Computed values

compound, space group, system, theory, remark, result, measured
ordered Si0.75Sn0.25, P-4m2, +1.6% biaxial strain in the (001) plane, DFT (PBE), -, computed largest Eg near the Fermi energy 0.383 eV; computed gap between the highest occupied and lowest unoccupied levels 0.383 eV, -
hexagonal cadmium telluride, -, "neutral Cd antisite on the Te site (Cd_Te), 36-atom host supercell", HSE06 hybrid DFT, doubtful, computed largest Eg near the Fermi energy 0.977 eV; total spin magnetic moment of the cell 2 Bohr magnetons; maximum site-projected spin moment 0.172 Bohr magnetons, "CdTe (P63mc): band gap 1.47 eV (film, UV-Vis absorption)"
m-zirconium oxide, -, "neutral O-site vacancy (V_O) (4-fold site), 24-atom host supercell", PBE0@PBE, -, computed largest Eg near the Fermi energy 3.199 eV; computed gap between the highest occupied and lowest unoccupied levels 2.678 eV, undoped ZrO2 (P21/c): band gap 5.5 eV
ordered In0.25Ga0.25Al0.5Sb, P1, "Mg-on-In substitution (Mg_In), 1/4 substitution", r2SCAN meta-GGA, -, computed largest Eg near the Fermi energy 0.865 eV; computed gap between the highest occupied and lowest unoccupied levels 0.000 eV, -
ordered Mg0.4Cd0.2Zn0.4O, Cm, -, DFT (PBE), -, computed largest Eg near the Fermi energy 0.524 eV; computed gap between the highest occupied and lowest unoccupied levels 0.524 eV, -
BiSb3Se2Te4, -, "neutral Te-site vacancy (V_Te) (site 1 of 4) in a sheet, 20-atom host supercell", PBE+D3, -, computed largest Eg near the Fermi energy 0.439 eV; computed gap between the highest occupied and lowest unoccupied levels 0.439 eV, -
Rb3Cs3Cl3IBr2, Cmm2, "neutral Cl-site vacancy (V_Cl) (next to 2 Br, 4 Cl, 4 Cs and 4 Rb), 36-atom host supercell", RPBE, "doubtful: the moment doesn't fit the electron count, so bands are partly filled on this k-mesh", computed largest Eg near the Fermi energy 3.830 eV; computed gap between the highest occupied and lowest unoccupied levels 0.000 eV, -
wurtzite AlP, P63mc, "Si substituting for P, 1 in 18", HSEsol, -, computed largest Eg near the Fermi energy 1.957 eV; computed gap between the highest occupied and lowest unoccupied levels 0.000 eV; total spin magnetic moment of the cell 0.996 Bohr magnetons; maximum site-projected spin moment 0.152 Bohr magnetons, "undoped AlP (F-43m): band gap 2.45 eV (300 K, indirect absorption edge)"
Ti2ZrPb3O9, P4mm, -, HSE06 hybrid DFT, -, computed largest Eg near the Fermi energy 2.889 eV; computed gap between the highest occupied and lowest unoccupied levels 2.889 eV, -
ordered Sc0.5In0.5N, Amm2, -, WC, -, computed largest Eg near the Fermi energy 0.834 eV; computed gap between the highest occupied and lowest unoccupied levels 0.834 eV, -
BaCaF2Cl2, P4mm, -, DFT-LDA, -, computed largest Eg near the Fermi energy 4.717 eV; computed gap between the highest occupied and lowest unoccupied levels 4.717 eV, -
HfSi2N4, Pm, -, DFT-LDA, -, computed largest Eg near the Fermi energy 2.388 eV; computed gap between the highest occupied and lowest unoccupied levels 2.388 eV, -
ferroelectric LiNbO3, R3c, "neutral O interstitial, 40-atom cell", revPBE, -, computed largest Eg near the Fermi energy 2.779 eV; computed gap between the highest occupied and lowest unoccupied levels 2.779 eV, undoped LiNbO3 (R3c): band gap 4.0 eV (approximate value)
GaInO3, R3c, "neutral In antisite on the Ga site (In_Ga), 40-atom host supercell", DFT-LDA, -, computed largest Eg near the Fermi energy 1.347 eV; computed gap between the highest occupied and lowest unoccupied levels 1.347 eV, "undoped GaInO3 (β-Ga2O3 type, C2/m): band gap 3.3 eV (approximate)"
MoSi2-type Al2Os, -, -1.6% biaxial strain in the (001) plane, HSE06@PBE, "doubtful: the step to a band edge, which was taken from another method's bands, may not hold here", computed largest Eg near the Fermi energy 1.050 eV; computed gap between the highest occupied and lowest unoccupied levels 1.050 eV, -
Ga2PAs, R3m, "S substituting for As (site 2 of 2), 1 in 8", BLYP+D3, -, computed largest Eg near the Fermi energy 0.705 eV; computed gap between the highest occupied and lowest unoccupied levels 0.000 eV, "undoped Ga2PAs (alloy, F-43m): band gap 2.0 eV (300 K)"